Calculated properties

r²SCAN+D4 run on AgLiCdO2 in P3m1 finished: DOS near EF (about ±0.2 eV) = 0.393 states/eV per atom
HISS run on trigonal AlRh2Si2 in P-3m1 finished: volume = 14 A^3/atom
HSE run on trigonal Ga2YLaGe2 in P-3m1 (remark: doubtful: it includes the strain energy of another functional's geometry) finished: formation energy from the elements = -0.8 eV atom⁻¹
r²SCAN+rVV10 run on CdI2-type NiO2 finished: volume = 10 A^3/atom
rev-vdW-DF2 run on CaPdGe in P63/mmc (remark: doubtful: it includes the strain energy of another functional's geometry) finished: formation energy from the elements = -0.7 eV atom⁻¹
rVV10 run on trigonal PtSnNbS6 in P3m1 (remark: without LO-TO splitting) finished: highest optical phonon frequency at Γ = 352 cm-1
TM run on rhombohedral IrGe in R-3m (remark: doubtful: it includes the strain energy of another functional's geometry) finished: formation energy from the elements = -0.1 eV atom⁻¹ [experiment: IrGe (Pnma): formation enthalpy -66.2 kJ/mol (by direct synthesis calorimetry)]
r²SCAN run on Ir, -2.25% strain along [111], no Poisson relaxation finished: DOS near EF (about ±0.2 eV) = 0.860 states/eV per atom, average vF = 8.299 10⁵ m/s, orientationally averaged unscreened plasma frequency = 11.00 eV, ħω_p,ab = 11.00 eV, c-axis Drude plasma frequency = 11.00 eV, orientationally averaged ρλ figure of merit = 3.692 10⁻¹⁶ Ω m² [experiment: Ir (Fm-3m): product of resistivity and mean free path 3.8 10⁻¹⁶ Ω m² (film, 295 K, by Fuchs' model, Fuchs-Sondheimer fit of resistivity against thickness)]
r²SCAN run on monoclinic AlGaPBi in Cc finished: unit-cell edge length a = 8.360 Å, cell parameter along the b axis = 8.359 Å, c = 7.172 Å, ρ = 5.487 g/cm^3, mean distance to the closest neighbouring atom = 2.474 Å, conventional-cell β = 125.6 °
r²SCAN+D3(BJ)-ATM run on rhombohedral Zn2KBS3Cl2 in R32 finished: average electron effective mass = 1.60 mₑ
DD-RSH-CAM run on Al2BP3 in P3m1, +1% uniaxial strain along [0001] finished: computed energy gap = 1.7 eV
vdW-DF2 run on orthorhombic InZr2Mg in Fmmm (remark: doubtful: the cell and its end members may not have kept one structure) finished: energy relative to the composition-weighted average of MgZr3 and MgIn3 in their I4/mmm forms = -103.1 meV atom⁻¹
HSE run on monoclinic ZrGe2S2Se4 in C2 (remark: doubtful: it includes the strain energy of another functional's geometry) finished: formation energy from the elements = -0.5 eV atom⁻¹
HISS run on rhombohedral PbAu3Sr2 in R-3m finished: DOS near EF (about ±0.2 eV) = 0.361 states/eV per atom
RPA@r²SCAN run on SbInF6 in R-3 finished: formation energy from the elements = -2.4 eV atom⁻¹
HSE run on monoclinic InAl3Mg2O8 in Cm finished: formation energy from the elements = -2.7 eV atom⁻¹
rVV10 run on W2Mo2S7Se in P3m1, +1.5% biaxial strain in the (0001) plane finished: volume = 19 A^3/atom
rSCAN run on tetragonal Ga2Pd in I4/mcm finished: DOS near EF (about ±0.4 eV) = 0.362 states/eV per atom
r²SCAN run on orthorhombic KTe in Pbam, -2.4% biaxial strain parallel to (001) finished: E(ε) − E(0) = 4.637 meV atom⁻¹, ⟨σ∥⟩ (tension positive) = -0.892 GPa
r²SCAN+D3(BJ)-ATM run on triclinic GaAlLi2S3Se in P1 finished: formation energy from the elements = -1.3 eV atom⁻¹
r²SCAN-L run on tetragonal RhRuBa2Ge2 in P-4m2 finished: DOS near EF (about ±0.2 eV) = 0.576 states/eV per atom
r²SCAN run on eta-Sn4Au in Ccce, uniaxially strained by +0.8% along [001] finished: largest Au–ligand distance in the first coordination shell = 2.907 Å, average lateral strain = -0.224 %
r²SCAN run on tetragonal Ge13C in I-4m2 finished: computed energy gap = 0.0 eV
r²SCAN run on tetragonal RbCsTe in P4/nmm, -1.5% biaxial strain parallel to (001) finished: volume = 55 A^3/atom